First-principles data

hybrid DFT (HSE06) predicts that rhombohedral NaBiTi2O6 (bismuth sodium titanate) (space group No. 146) has a computed smallest direct gap of 4.153 eV. Measurements on Na0.5Bi0.5TiO3 (alloy, R3c) find an optical gap of 3.03 eV (ceramic, UV-visible).

DFT (PBEsol) predicts that In3Al5Sb8 (space group Cm) (+3% biaxial strain in the (010) plane) has a computed smallest direct gap of 0.167 eV.

HSE06@PBE gives hexagonal MoWSe4 (space group No. 187) (biaxial ε∥ = -1.2%, (0001) plane) a computed smallest direct gap of 2.069 eV. In experiments on unstrained MoWSe4 (alloy, P63/mmc), the smallest direct gap is 1.56 eV (optical absorption at room temperature).

HSE06@PBE predicts that orthorhombic Zr2PbCaO6 (space group No. 25) (P = 2.5 GPa) has a computed smallest direct gap of 4.657 eV.

PBE0@PBE gives tetragonal BiOI (space group P4/nmm) a computed smallest direct gap of 3.245 eV. When it is measured, the smallest direct gap is 1.94 eV (298 K, optical absorption).

HSE03 predicts that trigonal ZnMg2O3 (space group No. 164) (biaxial ε∥ = +2%, (0001) plane) has a computed smallest direct gap of 4.583 eV.

PBE0 predicts that trigonal K3Cl2Br (space group No. 164) (biaxial ε∥ = -2%, (0001) plane) has a computed smallest direct gap of 6.650 eV.

DFT (PBEsol) predicts that monoclinic aluminium niobate has a computed smallest direct gap of 3.827 eV.

GLLB-SC gives wurtzite AlN (space group P63mc) (+0.8% biaxial strain in the (10-10) plane) a computed smallest direct gap of 6.721 eV. In the lab, unstrained AlN (P63mc) shows a band gap of 6.02 eV (298 K, direct).

DFT (PBE) gives HfNF (space group F-43m) a computed smallest direct gap of 4.274 eV.

HSE06@PBE gives GeSiO4 (space group P21) (+1.5% uniaxial strain along [100]) a computed smallest direct gap of 6.094 eV.

PBE+D4 gives trigonal Zn3MgO4 (space group No. 156) a computed smallest direct gap of 1.098 eV. In the lab, Zn3MgO4 (alloy, P63mc) shows a band gap of 3.83 eV (film, optical absorption).

HSE06@PBE predicts that an atomically thin sheet of AlSe (aluminum monoselenide) has a computed smallest direct gap of 3.320 eV.

TPSS gives Na2BaMgP2O8 (space group P-3m1) a computed smallest direct gap of 5.335 eV.

B3LYP gives α-cesium lead triiodide a computed smallest direct gap of 2.368 eV.

RPBE gives rhombohedral H2ZrTeO6 (space group No. 148) (P = 16 GPa) a computed smallest direct gap of 3.555 eV.